First-principles data

| Formula | Space group | System | observed | Functional | Remark | Result |
|---|---|---|---|---|---|---|
| alpha-Co₂Si | - | without spin polarization | - | r²SCAN | - | density of states within about 0.4 eV of the Fermi energy 0.897 states/eV per atom |
| TiMo₂NiGe₈ | Pm, monoclinic | ε_biax = -3% in the (010) plane | - | PBE | - | volume per atom 16 A^3/atom |
| HfZr₃O₈ | Pm, monoclinic | - | - | HSE06@PBE | - | computed band-gap energy 6.2 eV |
| CdHgBe2S4 | P3m1 | - | - | PBE+D3 | - | electron band mass 0.19 m_0 |
| Na3As-type Na₃Sb | - | ε_biax = +1.6% in the (0001) plane | - | PBEsol | - | frequency of the lowest Γ-point optical mode (negative values denote imaginary frequencies) 41.99 cm⁻¹ |
| EuIn₂Si₂ | P4mm, tetragonal | +1.2% uniaxial strain parallel to [001] | - | PBEsol | - | computed band-gap energy 0.0 eV |
| C14 Laves phase NbFe₂ | - | [0001]–[11̄00] shear strain: +1.5% | - | PBEsol | - | magnetization M 0.7 μB per atom |
| calcite-type ScBO3 | R-3c | -1% biaxial strain in the (11-20) plane | - | PBE | - | strain along the (112̄0) plane normal 0.708 % |
| La₂FeScO₆ | P4/mmm, tetragonal | - | - | HSEsol | doubtful | largest local spin magnetic moment μ_spin 2.584 Bohr magnetons |
| rock-salt InAs | - | - | InAs (F-43m): Poisson's ratio = 0.28 (polycrystal), longitudinal speed of sound = 4.2 km/s, transverse speed of sound = 2.35 km/s; InAs (sphalerite, F-43m): Debye temperature = 249 K | r²SCAN | - | elastic stiffness constant C44 21.63 GPa; Poisson's ratio (Hill) 0.305; polycrystalline P-wave velocity 4.102 km s⁻¹; isotropic aggregate VS 2.171 km s⁻¹; Debye temperature (elastic) 254.2 K |
| rutile TaO₂ | - | ε_biax = +0.5% in the (001) plane | unstrained TaO2 (I41/a): volume = 11.31 Å³/atom (diffraction) | PET-MAD-S 1.6 (machine-learned potential) | - | volume per atom 12 A^3/atom |
| Li2O | Fm-3m | - | static permittivity = 6 (at 7-15 GHz, before irradiation, microwave cavity perturbation) | PBEsol | - | ε(0) 7 |
| wurtzite InN | - | - | bulk modulus = 139 GPa (wurtzite, X-ray) | PBEsol | - | bulk elastic modulus 135 GPa |
| Cu₂InAlTe₄ | I4̄, tetragonal | - | - | SevenNet-l3i5+D3(BJ) (machine-learned potential) | - | formation energy from the elements -0.2 eV per atom |
| In₂GaAlP₄ | R3m, rhombohedral | +2.4% uniaxial strain parallel to [112̄0] | - | TPSS | - | harmonic mean of the directional hole effective masses 0.199 m_0 |
| Ga₃Al₅As₈ | P3m1, trigonal | - | - | r²SCAN | - | volume per atom 23 A^3/atom |
| TaNbVN₃ | Pm, monoclinic | ε_biax = +2.4% in the (100) plane | - | r²SCAN | - | density of states within about 0.4 eV of the Fermi energy 0.106 states/eV per atom; elastic strain energy 26.86 meV per atom; average in-plane normal stress (+ tensile, − compressive) 17.34 GPa |
| Ge₂SbScSe₅ | P3m1, trigonal | - | - | r²SCAN | - | computed minimum direct band gap 0.757 eV |
| Y2Re4SiGeC2 | Amm2 | -3.6% biaxial strain in the (001) plane | - | r²SCAN | - | longest C–neighbour distance in the first coordination sphere 1.946 Å; strain along the (001) plane normal 3.595 % |
| YPtAl | P6̄2m, hexagonal | - | - | PBEsol | doubtful | density of states within about 0.2 eV of the Fermi energy 0.727 states/eV per atom |
| CdHgSeTe | P3m1, trigonal | - | - | Stillinger-Weber (force field) | - | G_Hill 20.36 GPa; polycrystalline Young's modulus (Hill) 53.35 GPa; elastic stiffness constant C11 74.37 GPa; elastic stiffness constant C12 33.23 GPa; elastic stiffness constant C13 31.48 GPa; elastic stiffness constant C33 80.96 GPa |
| NiAs-type MoN | P6₃/mmc, hexagonal | [11̄00]–[112̄0] shear strain: +6.75% | - | MACE-MPA-0 (machine-learned potential) | - | elastic strain energy 27.02 meV per atom; shear stress component 12.73 GPa |
| Sc₂O₃ | C2/m, monoclinic | - | Sc2O3 (Ia-3): volume = 11.80 Å³/atom (diffraction) | PBEsol | - | volume per atom 12 A^3/atom |
| Sc2GaN3 | C2/m | -2% uniaxial strain along [100] | - | PET-MAD-S 1.6 (machine-learned potential) | - | volume per atom 11 A^3/atom |
| Y₂GeSiO₇ | Cm, monoclinic | - | - | HSE06@PBE | - | computed band-gap energy 6.3 eV |
| TaNb₂P₃ | P3̄m1, trigonal | - | - | SevenNet-0 (machine-learned potential) | without LO-TO splitting | ω_max(Γ) 322 cm⁻¹ |
| InGaP2 | P3m1 | - | Ga0.5In0.5P (alloy, F-43m): band gap = 1.9 eV (298 K, direct, disordered, lattice-matched to GaAs, spectroscopic ellipsometry) | r²SCAN | - | computed band-gap energy 1.0 eV |
| Ag₂TaNbO₆ | R3, rhombohedral | - | - | PBE | - | electron band mass 0.85 m_0 |
| PbSi₂C₂Sn | P3m1, trigonal | lattice fixed to that of GeSi₂C₂Sn | - | PBEsol | - | nearest-neighbor distance averaged over all atoms 1.982 Å; average nearest-neighbor distance at the 3-coordinate Pb site 2.490 Å |
| BiInSb2Te6 | Cm | +1% uniaxial strain along [010] | - | PBE+D3(BJ) | doubtful | density of states within about 0.2 eV of the Fermi energy 0.064 states/eV per atom |
| Ga₃AlP₄ | Cm, monoclinic | - | - | MS2 | doubtful: the k-points may have missed a band edge, or a crossing of bands | electron band mass 0.39 m_0 |
| Sr₂TaSnO₆ | P4/mmm, tetragonal | - | - | MACE-MPA-0 (machine-learned potential) | - | bulk elastic modulus 92 GPa |